{"compound": "TaPtCu₄", "space_group": "#216", "method": "SevenNet-l3i5 (machine-learned potential)", "longitudinal speed of sound in a polycrystal [km/s]": 4.413, "transverse speed of sound in a polycrystal [km/s]": 1.837, "elastic Debye temperature [K]": 262.6}
{"compound": "Cu₃Pt", "space_group": "#166", "method": "HSE06", "density of states within about 0.2 eV of the Fermi level [states/eV per atom]": 0.312, "mean Fermi velocity [10⁵ m/s]": 8.927}
{"compound": "Ru6AlSi", "space_group": "P4/mmm", "method": "PET-OMat-S (machine-learned potential)", "shear modulus (Hill average) [GPa]": 47.98, "Young's modulus (Hill average) [GPa]": 134.6, "elastic constant C11 [GPa]": 280.8, "elastic constant C12 [GPa]": 186.6, "elastic constant C13 [GPa]": 221.3, "elastic constant C33 [GPa]": 262.8}
{"compound": "MnFe₃Au₂C₂", "space_group": "#6", "method": "PBEsol", "bulk modulus [GPa]": 209}
{"compound": "CsRbCa₂P₂", "space_group": "#99", "method": "PET-MAD-S 1.6 (machine-learned potential)", "elastic constant C44 [GPa]": 5.40, "Poisson's ratio (Hill average)": 0.306, "longitudinal speed of sound in a polycrystal [km/s]": 3.568, "transverse speed of sound in a polycrystal [km/s]": 1.885, "elastic Debye temperature [K]": 193.9}
{"compound": "Al₂CS", "space_group": "#122", "method": "MACE-MPA-0 (machine-learned potential)", "formation energy [eV/atom]": -0.61}
{"compound": "orthorhombic Sb2Se3", "space_group": "Pnma", "system": "-3% biaxial strain in the (100) plane", "method": "HSE06+D3", "longest distance from Se to its first shell of neighbours [Å]": 2.751, "strain normal to the (100) plane [%]": 4.208}
{"compound": "BaLaPt₄", "space_group": "#216", "method": "WC", "density of states within about 0.2 eV of the Fermi level [states/eV per atom]": 0.685}
{"compound": "VPd₂", "space_group": "#71", "system": "-0.8% uniaxial strain along [001]", "method": "r2SCAN", "lattice constant a [Å]": 2.719, "lattice constant b [Å]": 3.790, "lattice constant c [Å]": 8.196, "density [g/cm³]": 10.37, "mean distance to the nearest neighbour [Å]": 2.676, "shortest distance from V to its first shell of neighbours [Å]": 2.687, "observed": "VPd2 (Immm): a = 2.75, b = 3.751, c = 8.25 Å (diffraction, on the paper's own axes)"}
{"compound": "anti-CdI2-type Ta₂C", "system": "+3.6% shear strain between [11-20] and [1-100]", "method": "WC", "remark": "doubtful", "mean Fermi velocity [10⁵ m/s]": 3.988}
{"compound": "CdZn₂Se₂Te", "space_group": "#156", "method": "PBEsol", "formation energy [eV/atom]": -0.48}
{"compound": "Cu5SnSi", "space_group": "P4/mmm", "method": "HISS", "density of states within about 0.2 eV of the Fermi level [states/eV per atom]": 0.234}
{"compound": "BaGeAs₂O₈", "space_group": "#12", "system": "+1% biaxial strain in the (001) plane, other dimensions held", "method": "PBEsol", "remark": "without LO-TO splitting", "highest zone-center phonon [cm-1]": 890}
{"compound": "Cs₂Mg₂CuAgSe₄", "space_group": "#12", "method": "HSE06", "remark": "doubtful: the cell and its end members may not have kept one structure", "energy of mixing from CsMgCuSe2 and CsMgAgSe2 in the Cmme structure [meV/atom]": -0.839}
{"compound": "TaNiPtZn", "space_group": "#22", "method": "r2SCAN", "density of states within about 0.4 eV of the Fermi level [states/eV per atom]": 0.683, "highest zone-centre vibration of the computed cell [cm⁻¹]": 227.6}
{"compound": "Pt₄P₃N₅", "space_group": "#146", "method": "PBEsol", "formation energy [eV/atom]": -0.12}
{"compound": "GeC", "space_group": "#166", "system": "-1.5% biaxial strain in the (0001) plane", "method": "PBEsol", "volume [Å³/atom]": 11.9}
{"compound": "Ag₂HgSnS₄", "space_group": "#121", "method": "r2SCAN", "calculated band gap [eV]": 0.30, "observed": "Ag2HgSnS4 (orthorhombic): band gap 1.45 eV (77 K)"}
{"compound": "Na₂SnTeO₆", "space_group": "#146", "system": "+1% uniaxial strain along [0001]", "method": "LDA", "calculated smallest direct gap [eV]": 2.692}
{"compound": "LiSrAs", "space_group": "P-6m2", "method": "PBEsol+D3", "volume [Å³/atom]": 23.1, "observed": "LiSrAs (Pnma): volume 23.13 Å³/atom (295 K, diffraction)"}
{"compound": "Ta₂CB", "space_group": "#187", "method": "PBEsol", "lowest optical phonon at the zone centre (negative if imaginary) [cm⁻¹]": 170.4, "resistivity from phonons at 300 K (in the basal plane) [μΩ cm]": 39.51, "resistivity from phonons at 300 K (along c) [μΩ cm]": 6.266, "electron-phonon coupling constant λ": 0.404, "electrons' mean free path at 300 K [nm]": 11.99}
{"compound": "α′-Ga₂S₃", "space_group": "#9", "system": "at 2 GPa", "method": "PBEsol", "lowest optical phonon at the zone centre (negative if imaginary) [cm⁻¹]": 67.19, "mean electronic relative permittivity": 6.587, "long-wavelength refractive index (mean over directions)": 2.567, "observed": "Ga2S3 (γ, F-43m) at ambient pressure: electronic permittivity 5.8 (298 K, infrared reflectivity)"}
{"compound": "Ta5TiN6", "space_group": "Imm2", "method": "PET-MAD-S 1.6 (machine-learned potential)", "remark": "without LO-TO splitting", "highest zone-center phonon [cm-1]": 726}
{"compound": "CeIrSi₃", "space_group": "#107", "method": "r2SCAN", "remark": "doubtful", "largest spin moment on one atom [μB]": 0.835}
{"compound": "WTi₂C₃", "space_group": "#8", "system": "on the lattice of WMo2C3", "method": "BEEF-vdW", "density of states within about 0.2 eV of the Fermi level [states/eV per atom]": 0.628}
{"compound": "MgTe", "space_group": "F-43m", "method": "HSE06", "calculated band gap [eV]": 3.25, "observed": "band gap 3.4 eV (zincblende, direct, low temperature)"}
{"compound": "TiSi3O8", "space_group": "P-4", "method": "HSE06", "volume [Å³/atom]": 17.5}
{"compound": "Lu₄C₂SbAs", "space_group": "#187", "method": "PBEsol", "remark": "without LO-TO splitting", "highest zone-center phonon [cm-1]": 512}
{"compound": "La₂GaZn₂Ge", "space_group": "#187", "method": "MS1", "volume [Å³/atom]": 23.3}
{"compound": "fcc Ir", "space_group": "#225", "system": "-0.8% biaxial strain in the (111) plane", "method": "PBEsol", "resistivity from phonons at 300 K (in the basal plane) [μΩ cm]": 4.066, "resistivity from phonons at 300 K (along c) [μΩ cm]": 4.034, "electron-phonon coupling constant λ": 0.383, "electrons' mean free path at 300 K [nm]": 9.673, "observed": "unstrained Ir (Fm-3m): electron–phonon coupling constant 0.34 (by McMillan's formula); unstrained Ir (ccp, Fm-3m): resistivity 4.71 μΩ cm (273 K); unstrained Ir (fcc, Fm-3m): resistivity 5.3 μΩ cm (273 K)"}
{"compound": "MgZr₂Ti", "space_group": "#123", "method": "r2SCAN", "remark": "without LO-TO splitting", "highest zone-center phonon [cm-1]": 249}
{"compound": "TaNi2Al", "space_group": "P4/mmm", "method": "PBEsol", "remark": "doubtful", "mean Fermi velocity [10⁵ m/s]": 4.345}